compound & symmetry & system & experiment & theory & result \\
\hline
Hf3C2N & C2/m & - & - & r2SCAN & shear modulus of elasticity 205 GPa; tensile modulus 487 GPa \\
epsilon1-tricopper germanide & Pmmn & - & - & PBEsol & enthalpy of formation -0.04 eV atom⁻¹ \\
zircon-type terbium orthovanadate & - & - & - & r2SCAN & density 5.65 g cm⁻³; energy relative to competing phases -211 meV/atom \\
SmNi2Si2 & I4/mmm & - & - & PBEsol & incompressibility 145 GPa \\
Mn3Sb & I4/mmm & - & - & r2SCAN & incompressibility 80 GPa \\
Mo2CrB6P12 & P-62m & (0001) surface, no spin & - & r2SCAN & surface energy 1.96 J/m2 \\
KSrP & P4/nmm & (001) facet & - & r2SCAN+rVV10 & surface energy 0.36 J/m2 \\
Te$_{3}$Se & C2/m & - & - & r2SCAN+rVV10, from the Fermi surface & direction-averaged plasma frequency 9.01 eV \\
Ca$_{3}$Sc$_{2}$S$_{5}$ & C2/m & - & - & r2SCAN, for the best-conducting or the mean polarisation & E$_{pl}$ of the lowest plasmon mode (best-conducting or average polarization) 1.78 eV \\
Mg$_{8}$CuAg$_{2}$In$_{3}$ & P4/mmm & - & - & r2SCAN & volume per atom 20.4 Å3/atom \\
CrNbO$_{4}$ (chromium orthoniobate) & P$\bar{4}$2$_{1}$m & - & CrNbO4 (alloy, P42/mnm): band gap 2.39 eV (UV-vis diffuse reflectance) & r2SCAN+U & calculated smallest valence-to-conduction band separation at the same k-point 2.41 eV; calculated energy gap including spin-orbit interaction 2.31 eV \\
ScHfB$_{4}$ & C2/m & - & - & r2SCAN & ρ$_{ph}$(300 K) along the best-conducting direction (r2SCAN) 7.92 μΩ·cm; r2SCAN electrical resistivity anisotropy ratio (max/min) 1.46; ρ$_{ph}$(77 K) from Ziman's formula with r2SCAN 0.45 μΩ·cm; r2SCAN phonon-limited TCR at room temperature 0.537 % per K; r2SCAN Drude scattering time τ at room temperature 22.7 fs; r2SCAN plasma frequency 4.88 eV \\
1T-HfS2 & P-3m1 & - & - & MPB, on r2SCAN with the gap of HSE06 & smallest centre-to-centre separation of a waveguide pair at λ = 1550 nm 1235 nm \\
ordered W$_{0.5}$Mo$_{0.5}$O$_{2}$ & Cmmm & - & - & r2SCAN+U with independent particles and r2SCAN+U's gap, at long wavelengths & IPA birefringence Δn(0) in the static limit 0.529; static refractive index in the independent-particle approximation 2.64 \\
V$_{5}$Ge$_{3}$ & P6$_{3}$/mcm & - & - & r2SCAN & incompressibility 124 GPa \\
Na$_{8}$CaPd & Cmcm & - & - & r2SCAN, from the optical spectrum & free-carrier plasma energy 4.47 eV \\